Simulation summary

crystal, symmetry, system, functional, remark, result, expt.
Mo3Zn, Pm-3n, "V substituting for Mo, 1 in 24", HSE06, -, electronic DOS in a window of about ±0.4 eV centered on the Fermi energy 0.567 states/eV per atom, -
Zr2VC, P63/mmc, "(10-10) surface, 11.1 Å film", r2SCAN, "doubtful: the cells may differ in a second way, such as a distortion that only some of them made, so their differences needn't come from the stated change", total magnetic moment per atom 0.06 μ_B/atom, -
ordered CdAs1.75P0.25, No. 1, -, HSE06, -, ΔE_f -0.16 eV per atom, -
HfZr6Ti5Fe2Se4, No. 8, -, mBEEF, doubtful: it includes the strain energy of another functional's geometry, ΔE_f -0.60 eV per atom, -
Cs3K2AuAs2, No. 166, -, r²SCAN+SOC, -, m_h* (harmonic average over directions) 0.984 m_0, -
Sb2SeTe2, P2/m, "sheet, 3 layers", SG4, -, computed bandgap 0.27 eV, "bulk Sb2SeTe2 (alloy, R-3m): band gap 0.38 eV (4.2 K, infrared transmission)"
Ca3BSbO3, No. 194, "B-site Ge (Ge_B), 1 in 6", PBEsol+D3(BJ), doubtful: it includes the strain energy of another functional's geometry, ΔE_sub 3.84 eV, -
TiCoNi4Al4, No. 8, -, HSE06, doubtful: it includes the strain energy of another functional's geometry, ΔE_f -0.59 eV per atom, -
RbKSb2S4, No. 5, "(100) surface, 11.4 Å film", r²SCAN+D3(BJ), -, electron affinity 2.96 eV, -
Zr2AuZn, No. 139, "Zn-site In (In_Zn), 1 in 8", PET-OMAD-S (machine-learned potential), -, ΔE_sub -0.16 eV, -
Sc2Ni2Si, No. 15, "(010) surface, 7.5 Å film", PBEsol, -, electronic DOS in a window of about ±0.2 eV centered on the Fermi energy 0.802 states/eV per atom, -
Ir5Sn7, No. 107, "Sn-site In (In_Sn) (site 1 of 3), 1 in 21", rev-vdW-DF2, doubtful: it includes the strain energy of another functional's geometry, ΔE_sub 0.18 eV, -
Sc3As2S, -, "(010) slab, about 8 Å thick, with La for the outermost Sc", PBEsol, -, electron work function 3.93 eV, -
MgHg4STe4, No. 44, -, PET-OMat-S (machine-learned potential), without LO-TO splitting, highest optical phonon frequency at Γ 283 cm⁻¹, -
Mg3Ir2RhIn3, No. 189, "(10-10) surface, 6.6 Å film", PBEsol, -, surface formation energy 1.45 J/m2, -
ZrTiTa2Si8, No. 25, "Ta-site Nb (Nb_Ta) (site 2 of 2), 1 in 8", r2SCAN, -, electronic DOS in a window of about ±0.4 eV centered on the Fermi energy 0.374 states/eV per atom, -
IrNi5, No. 12, "(100) surface, 15.0 Å film", HSE06, "doubtful: the cells may be in different spin or electronic states, so their differences needn't come from the stated change", electron work function 4.14 eV, -
AgBiF4, P4/mmm, -, PBEsol, -, volume 15.0 Å3/atom, -
ordered NaBr0.25I0.75, No. 221, "neutral missing Br atom (V_Br), 32-atom cell", PBEsol, -, computed largest energy gap near the Fermi level 3.111 eV; computed highest occupied to lowest unoccupied eigenvalue gap 0.000 eV, -
Ir2Rh, -, "(001) slab, about 11 Å thick, with Co for the outermost Rh", HSE06, -, electronic DOS in a window of about ±0.2 eV centered on the Fermi energy 0.781 states/eV per atom; spin polarisation near the Fermi level 1.28 %; maximum local spin moment 2.284 μB, -
WRuNi2, I4/mmm, "(100) surface, 3.6 Å film", r2SCAN, -, electron work function 4.72 eV, -
SrLaIr2Ga2, P-3m1, -, SevenNet-0 (machine-learned potential), -, volume 23.7 Å3/atom, -
Rh3Ni7, C2/m, "(110) surface, 13.8 Å film", PBEsol, -, computed bandgap 0.00 eV, -
Pd2Cu7Al3, Imm2, -, PBEsol, -, computed bandgap 0.00 eV, -
ZrS, No. 129, "Zr-site Ti (Ti_Zr), 1 in 16", HSE06, -, electronic DOS in a window of about ±0.4 eV centered on the Fermi energy 0.478 states/eV per atom, -
Y6RhIn2, P-62m, "neutral In-on-Y antisite (14-fold site), 27-atom cell, from the pure elements", PBEsol, -, E_form -0.50 eV, -
Be2SnGeP4, No. 82, -, vdW-DF2, doubtful: it includes the strain energy of another functional's geometry, ΔE_f -0.26 eV per atom, -
In3Al2B3P8, P222, -, r2SCAN, -, ΔE_f -0.20 eV per atom, -
Mg2Sc3Cu, No. 123, -, PBEsol, -, volume 20.7 Å3/atom, -
Ta3ReSe8, No. 44, "neutral missing Se atom (V_Se) (site 3 of 4), 24-atom cell, from the pure elements", PET-OMat-S (machine-learned potential), doubtful: it includes the strain energy of another functional's geometry, E_form 2.63 eV, -
Ag3ZrSe4, Fmm2, -, PET-OMat-S (machine-learned potential), -, volume 27.9 Å3/atom, -
TaNiGa, -, "(110) slab, about 12 Å thick", PBEsol, -, electronic DOS in a window of about ±0.2 eV centered on the Fermi energy 0.621 states/eV per atom, -